Q: What does r2SCAN+D3(BJ) give for HfPt4S4Se6 (space group Cm)?
A: The hole effective mass m_h* harmonically averaged over directions is 0.748 m0.

Q: What does r²SCAN give for the (110) Co2Pt surface (space group I4/mmm) (d_slab = 5.6 Å)?
A: The total magnetic moment per atom is 1.5 Bohr magnetons per atom.

Task: estimate the r²SCAN result for the (101) surface plane of manganese aluminum (MnAl) (space group I4_1/amd) (d_slab = 13.2 Å).
Answer: work function Φ 4.0 eV

Q: What does r²SCAN give for the (010) Co2Ge3 surface (space group C2/c) (d_slab = 4.9 Å)?
A: The mean NN distance is 2.237 Å, the distance between the top and bottom atomic planes of the slab is 3.238 Å and the minimum nearest-neighbour distance is 2.217 Å.

Task: estimate the PET-OMAD-S (machine-learned potential) result for a neutral native sulfur interstitial in HgZn5S6 (space group P3m1) (48-atom simulation cell, with respect to the elemental phases).
Answer: formation energy E_f 1.6 eV

Task: estimate the r2SCAN+D3(BJ) result for HfZrSnS2Se4 (space group Cm).
Answer: avg. distance from Hf to its 6 NNs 2.633 Å and avg. distance from Zr to its 6 NNs 2.657 Å

Task: estimate the HISS result for the (010) BaCu2Se2 surface (space group Pnma) (d_slab = 8.3 Å).
Answer: calculated min. direct gap 2.170 eV
Experimentally, bulk BaCu2Se2 (Pnma) has a band gap of 1.63 eV (diffuse reflectance).

Q: What does GGA-PBEsol give for a (001) film of CsNaZnS2 (about 8 Å thick, orientation given in the ordered crystal's axes, with tellurium in place of the outermost sulfur)?
A: The mean NN distance is 2.648 Å, the thickness t measured between outermost atomic centres is 8.278 Å and the minimum distance d_min from a substitution site to any atom in the rest of the slab is 2.478 Å.

Task: estimate the SCAN result for Au substituting for Co (site 1 of 5) in Fe3Co5 (space group P3m1) (20% Au) (remark: doubtful).
Answer: net μ_spin per cell 15.65 μ_B

Task: estimate the HSE06 result for the (100) NbW2Mo8 surface (space group C2/m) (d_slab = 11.2 Å).
Answer: work function Φ 3.8 eV

Task: estimate the HSE06 result for a zirconium substitutional on lanthanum in LaCoH6 (space group R-3m) (substituted fraction x = 1/4) (remark: doubtful).
Answer: net μ_spin per cell 0.250 μ_B and max. atomic spin moment m_s 0.108 μ_B

Task: estimate the r²SCAN result for a silicon substitutional on germanium in SrMgIrGe2 (space group I-4m2) (substituted fraction x = 1/10).
Answer: a 4.234 Å, lattice parameter c 11.21 Å, doped-site bond distance d_avg, averaged over the 5 nearest neighbours 2.522 Å and ΔV/V (per-atom volumes) -0.523 %

Task: estimate the r2SCAN+rVV10 result for Si substituting for P in KH2CoPO5 (space group Pmn21) (1 in 4).
Answer: net μ_spin per cell 13 μ_B and max. atomic spin moment m_s 2.792 μ_B

Q: What does DD-r2SCANH give for a neutral vacancy on the tin sublattice in ordered Sn0.5Ge0.5Si2N4 (space group I-4) (56-atom supercell)?
A: The calculated largest eigenvalue gap in the neighborhood of the Fermi level is 2.804 eV, the calculated E_LUMO − E_HOMO is 2.804 eV, the net μ_spin per cell is 4 μ_B and the max. atomic spin moment m_s is 0.574 μ_B.

Task: estimate the WC result for Sn4GeSi9 (space group Cm).
Answer: average DOS within approximately ±0.4 eV of the Fermi level 0.172 states/eV per atom

Task: estimate the LDA result for the (11-20) CsBiSTe surface (space group R3m) (d_slab = 6.5 Å).
Answer: calculated min. direct gap 1.215 eV